First-principles data

| formula | space group | system | method | result | experiment |
|---|---|---|---|---|---|
| Ta₂WMn | No. 123 | - | SevenNet-0 (machine-learned potential) | elastic constant C44 25.81 GPa; Poisson's ratio (Hill average) 0.428; longitudinal speed of sound in a polycrystal 4.203 km/s; transverse speed of sound in a polycrystal 1.486 km/s; elastic Debye temperature 200.8 K | - |
| PtAuAg₂ | No. 160 | - | MACE-MPA-0 (machine-learned potential) | elastic constant C44 26.16 GPa; Poisson's ratio (Hill average) 0.371; longitudinal speed of sound in a polycrystal 3.465 km/s; transverse speed of sound in a polycrystal 1.567 km/s; elastic Debye temperature 204.0 K | - |
| Sc4As2BiSb | R-3m | 1 + 1 superlattice | PET-OMat-S (machine-learned potential) | elastic constant C44 51.02 GPa; Poisson's ratio (Hill average) 0.283; longitudinal speed of sound in a polycrystal 4.500 km/s; transverse speed of sound in a polycrystal 2.475 km/s; elastic Debye temperature 287.1 K | - |
| BaCa2Zn2CdIn | R-3m | 2 + 2 superlattice | PET-MAD-S 1.6 (machine-learned potential) | elastic constant C44 15.55 GPa; Poisson's ratio (Hill average) 0.276; longitudinal speed of sound in a polycrystal 3.378 km/s; transverse speed of sound in a polycrystal 1.880 km/s; elastic Debye temperature 200.5 K | - |
| PdPt2NiSi2 | P3m1 | - | MACE-MPA-0 (machine-learned potential) | elastic constant C44 64.91 GPa; highest zone-centre vibration of the computed cell 321.7 cm⁻¹; Poisson's ratio (Hill average) 0.355; longitudinal speed of sound in a polycrystal 4.454 km/s; transverse speed of sound in a polycrystal 2.112 km/s; elastic Debye temperature 290.4 K | - |
| TaCo₂Al | No. 225 | - | GGA-PBEsol | elastic constant C44 133.6 GPa; largest spin moment on one atom 0.998 μB; Poisson's ratio (Hill average) 0.289; longitudinal speed of sound in a polycrystal 5.843 km/s; transverse speed of sound in a polycrystal 3.183 km/s; elastic Debye temperature 452.3 K | ordered moment 0.75 μB (for Co) |
| HfFeIr₂Co₂Al₂ | No. 115 | - | MACE-MPA-0 (machine-learned potential) | elastic constant C44 114.8 GPa; highest zone-centre vibration of the computed cell 339.6 cm⁻¹; Poisson's ratio (Hill average) 0.345; longitudinal speed of sound in a polycrystal 5.080 km/s; transverse speed of sound in a polycrystal 2.469 km/s; elastic Debye temperature 343.8 K | - |
| NiPtSi | No. 129 | - | PET-OMat-S (machine-learned potential) | elastic constant C44 56.34 GPa; highest zone-centre vibration of the computed cell 454.1 cm⁻¹; Poisson's ratio (Hill average) 0.364; longitudinal speed of sound in a polycrystal 4.916 km/s; transverse speed of sound in a polycrystal 2.271 km/s; elastic Debye temperature 324.8 K | - |
| BaPdAgSb₂ | No. 129 | - | PET-MAD-S 1.6 (machine-learned potential) | elastic constant C44 31.46 GPa; Poisson's ratio (Hill average) 0.318; longitudinal speed of sound in a polycrystal 3.592 km/s; transverse speed of sound in a polycrystal 1.854 km/s; elastic Debye temperature 209.6 K | - |
| VFeNi₂ | No. 123 | - | PET-OMat-S (machine-learned potential) | elastic constant C44 144.5 GPa; highest zone-centre vibration of the computed cell 270.4 cm⁻¹; Poisson's ratio (Hill average) 0.236; longitudinal speed of sound in a polycrystal 6.131 km/s; transverse speed of sound in a polycrystal 3.605 km/s; elastic Debye temperature 529.8 K | - |
| Sr₄SbBiO | No. 107 | - | MACE-MPA-0 (machine-learned potential) | elastic constant C44 20.88 GPa; highest zone-centre vibration of the computed cell 248.9 cm⁻¹; Poisson's ratio (Hill average) 0.243; longitudinal speed of sound in a polycrystal 3.713 km/s; transverse speed of sound in a polycrystal 2.165 km/s; elastic Debye temperature 226.2 K | - |
| B8 BaO | - | - | WC | elastic constant C44 28.42 GPa; Poisson's ratio (Hill average) 0.316; longitudinal speed of sound in a polycrystal 4.417 km/s; transverse speed of sound in a polycrystal 2.290 km/s; elastic Debye temperature 281.3 K | BaO (rock salt, Fm-3m): Poisson's ratio 0.297 (298 K, adiabatic, Hill average of single-crystal constants, ultrasonic pulse), longitudinal speed of sound 4.489 km/s (280 K, adiabatic, Hill average of single-crystal constants, ultrasonic pulse), transverse speed of sound 2.473 km/s (280 K, adiabatic, Hill average of single-crystal constants, ultrasonic pulse), Debye temperature 370 K (calorimetric, from very high temperature heat capacity) |